Computed values

crystal	space group	case	functional	remark	theoretical band gap [eV]	experiment
Rb2PtC2	P-3m1	-	HSE06@PBE	-	1.89	-
MgCdZnO3	P2_1/m, #11	-	r2SCAN meta-GGA	-	1.60	-
MgAg(10-10)	R-3m, #166	4.3 Å thin film	DFT-LDA	-	0.00	bulk MgAg (Pm-3m): band gap = 0 eV (metallic, no gap)
SnGe2N4	P2_1/m, #11	-	DFT (PBE)	-	1.19	-
AgCdAsS3	Cc, #9	-	r2SCAN+D3(BJ)	-	1.93	AgCdAsS3 (C2/c): band gap = 2.2 eV (powder)
Hg2ZnTe3(010)	Imm2, #44	20.6 Å thin film	DFT (PBE)	-	0.36	-
SrAg4Au	P-6m2, #187	-	DFT (PBE)	-	0.00	-
1T-tin(IV) selenide	P-3m1, #164	-	PBE+D3(BJ)	doubtful	0.34	band gap = 1.0 eV (CdI2 type (C6), indirect)
Ga2AlPAs2(100)	I-4m2, #119	4.0 Å thin film	HSE06@PBE	-	2.43	-
SnSi5	P3m1, #156	-	HSEsol	-	0.53	-
ordered Sn0.5Ge0.5O2(010)	P2_1/c, #14	4.9 Å thin film	HSE06@PBE	-	2.77	-
GaS	R-3m	sheet, 1 layer	PBE+D3	-	2.66	GaS (3-layer polytype, R-3m): band gap = 2.55 eV (film, room-temperature photoluminescence)
ordered GeSe0.75Te0.25	Cmc2_1, #36	sheet, number of layers: 1	DFT-LDA	-	0.99	-
ZrCo6Si2Ge4	P-6m2, #187	-	WC	-	0.00	-
Ga3PAs2(100)	Imm2, #44	7.9 Å thin film	HSE06@PBE	-	1.71	-
calcium monosilicide	-	(001) film, roughly 8 angstroms thick	WC	-	0.00	-